| Formula | Space group | Case | Functional | Result | observed |
|---|---|---|---|---|---|
| Ca2PbI6 | P-31m | - | r²SCAN+rVV10 | formation energy -1.48 eV/atom | - |
| Ba2AgWO6 | I4/mmm | - | r2SCAN | formation energy -2.35 eV/atom | - |
| Sm2Sb2AsTe | P4mm | - | r2SCAN | mean atomic volume 27.9 Å^3/atom | - |
| MnFeAsO6 | P-421m | - | r²SCAN+U | net magnetic moment μ 0.00 μB per atom | - |
| CdUO4 | Cmmm | - | r2SCAN | elastic shear modulus 44 GPa; Young's modulus 120 GPa | - |
| Pb2ThO4 | P4/nmm | - | r²SCAN+rVV10 | total (electronic + ionic) dielectric constant 17.2 | - |
| La2Pt3Bi | R-3m | - | PBE | net magnetic moment μ 0.00 μB per atom | - |
| TlCr2F7 | Imma | - | r²SCAN+U | mean atomic volume 14.6 Å^3/atom | - |
| L21 ScCu2In(331) surface | - | - | r2SCAN | surface energy γ 1.54 J/m^2 | - |
| Sc2O3 | R-3c | - | r²SCAN+U | formation energy -3.91 eV/atom | Sc2O3 (Ia-3): formation enthalpy = -455.4 kcal/mol (298 K) |
| BiTeF | R-3m | - | r²SCAN+rVV10 | calculated electronic band gap 1.30 eV | - |
| YNi4Sn | F-43m | double counting: fixed, kelvin: 600 | PBEsol+DMFT at 600 K with a fixed double counting | magnetic-ion contribution to the states at the poorer edge of the DMFT gap (0 if there is no gap or a wide band sets it) 0.0 % | - |
| Ba2AgFeO5 | P4/mmm | - | r2SCAN | formation energy -1.93 eV/atom | - |
| AlAsO4 | P21/c | - | PBE | bulk modulus 196 GPa | AlAsO4 (trigonal, P3121): bulk modulus = 36 GPa |
| MgCN2 | Pnnm | - | r2SCAN | formation energy -0.70 eV/atom | MgCN2 (R-3m): formation enthalpy = -61 kcal/mol (298 K) |
| BaCu2SnS4 | P3121 | - | HSE06 | calculated electronic band gap 1.77 eV | band gap = 1.96 eV (powder, 295 K, diffuse reflectance) |